Formula	Space group	Case	Theory	Result	measured
GeLiZn	F-43m, No. 216	-	HSE06	electronic DOS in a window of about ±0.2 eV centered on the Fermi energy 0.318 states/eV per atom; average Fermi velocity 12.07 10⁵ m/s; G_VRH 2.90 GPa; Young's modulus (Voigt–Reuss–Hill average) 8.53 GPa; elastic modulus C11 50.45 GPa; elastic modulus C12 43.37 GPa	-
CdCu2Ru2Zn3	Fmmm, No. 69	-	r2SCAN	mean atomic volume 13.7 A^3/atom	-
trigonal lithium hexafluorozirconate	-	-	PBEsol	mean atomic volume 11.0 A^3/atom	volume 11.12 Å³/atom (diffraction)
Ti5MoCo4	P4/mmm	+1.5% biaxial strain in the (110) plane	rMS-RPBEl	electronic DOS in a window of about ±0.2 eV centered on the Fermi energy 1.044 states/eV per atom	-
RhTeS2	C2/m	+1.6% biaxial strain in the (001) plane	N12	electronic DOS in a window of about ±0.2 eV centered on the Fermi energy 0.323 states/eV per atom; average Fermi velocity 5.653 10⁵ m/s; energy relative to the unstrained structure 5.006 meV atom⁻¹; avg. in-plane stress (+ = tension) 2.571 GPa	-
CaIr2PSi	I4mm, No. 107	-	PET-OMat-S (machine-learned potential)	wavenumber of the lowest-lying optical phonon at the Brillouin zone centre (negative if imaginary) 93.77 1/cm	-
Al6Y2Zr	P6/mmm, No. 191	at the lattice parameters of Sc2ZrAl6	r2SCAN	phonon-limited basal-plane resistivity at 300 K 26.34 micro-ohm cm; c-axis resistivity due to electron-phonon scattering at 300 K 6.019 micro-ohm cm; total EPC strength λ 0.211; electron mean free path (EMFP) at 300 K 13.96 nm	-
Hf2TaCN2	I4/mmm	-	HSE06	calculated bandgap energy 0.00 eV	-
NiP2W	P6_3/mmc, No. 194	-	PBEsol	calculated bandgap energy 0.00 eV	-
CGeSi3Sn5	Cm, No. 8	-1.5% (001) biaxial strain	HSE06	calculated bandgap energy 0.00 eV	-
Cd5S4Te	I-4m2, No. 119	-	SevenNet-0 (machine-learned potential)	mean atomic volume 28.0 A^3/atom	-
Lu2SbTe	P4/mmm, No. 123	-	LDA	mean atomic volume 25.7 A^3/atom	-